Calculated properties

| Crystal | Symmetry | Case | Functional | Remark | Result | expt. |
|---|---|---|---|---|---|---|
| HgZnSSe | P2221 | - | r²SCAN | - | cell volume per atom 24.2 Å^3/atom | - |
| A15 Ta₃Au | Pm3̄n | Pt dopant on an Au site (PtAu), 1 of 8 replaced | PBEsol | - | D(E) averaged from about 0.4 eV below to about 0.4 eV above EF 1.081 states/eV per atom | - |
| Ta₃B₄ | Immm | P dopant on a B site (PB) (9-fold site), 1 of 20 replaced | PBEsol | - | D(E) averaged from about 0.4 eV below to about 0.4 eV above EF 0.293 states/eV per atom | - |
| MnCoPd3Ni3 | P4mm | - | PBEsol+DMFT | - | largest persistent d-electron local moment in the paramagnet 3.768 μ_B; max. d-shell μ_inst 3.895 μ_B | - |
| lacunar spinel V₄GeSe₈ (001) surface | - | 10.0 Å thick film | BLYP | - | E_vac − EF 4.49 eV | - |
| LiNi₂Si | - | (110) film, ~10 Å thick | PBEsol | - | E_vac − EF 4.11 eV | - |
| Ba8Sr2Ca | P-1 | - | PBEsol | - | D(E) averaged from about 0.4 eV below to about 0.4 eV above EF 1.438 states/eV per atom | - |
| Sc₃Pd₂In₃ (101̄0) surface | P6̄2m | 19.2 Å thick film | optB88-vdW | - | D(E) averaged from about 0.2 eV below to about 0.2 eV above EF 0.743 states/eV per atom | - |
| barium iridium trioxide | C2/c | Lu dopant on a Ba site (LuBa) (10-fold site), 1 of 6 replaced | SevenNet-l3i5 (machine-learned potential) | - | substitution energy E_sub -1.44 eV | - |
| Sc₆PtTe₂ | P31m | neutral Te vacancy (VTe), 27-atom cell, μi = μi(pure element) | HSE06 | doubtful: it includes the strain energy of another functional's geometry | defect formation enthalpy ΔHf 4.32 eV | - |
| pyrite-type magnesium dioxide | - | Y dopant on a Mg site (YMg), 1 of 16 replaced | DD-r2SCANH | - | computed largest spacing between adjacent energy levels near the Fermi level 5.919 eV; computed energy gap between occupied and unoccupied states 0.000 eV; total spin magnetic moment of the cell 1 μ_B; largest on-site spin moment 0.086 μ_B | MgO2 (Pa-3): optical gap 4.41 eV (nanostructure, UV-Vis absorption) |
| Sc₃Rh₄Cu | R3̄m | - | r²SCAN | - | D(E) averaged from about 0.4 eV below to about 0.4 eV above EF 0.402 states/eV per atom | - |